Computed values

Formula	Symmetry	Method	Calculated bandgap [eV]	experiment
Hf$_2$GeSiSe$_2$	P4/nmm, tetragonal	r2SCAN	0.00	-
Na$_2$P$_3$	Fmmm, orthorhombic	HSE06	0.57	-
cubic TiRb2I6	Fm-3m	HSE06	1.71	-
Li$_3$ScBi$_2$	Ibam, orthorhombic	r²SCAN+rVV10	1.01	-
LiBi$_3$O$_6$	R3, rhombohedral	HSE06	3.12	-
NaLi2As	Fm-3m	HSE06	1.74	-
CsCu2Br3	Cmcm	HSE06	3.09	optical gap 3.89 eV (powder, photoluminescence excitation peak at room temperature)
LiInSnO$_4$	Imma, orthorhombic	r2SCAN	2.89	-
NaH	Fm-3m	HSE06	4.85	-
La$_2$Se$_2$S	Pnma, orthorhombic	HSE06	1.29	-
BaCaPt	Pnma, orthorhombic	HSE06	0.00	-
Rb$_3$Na$_2$Lu$_5$O$_{10}$	R$\bar{3}$m, rhombohedral	HSE06	5.13	-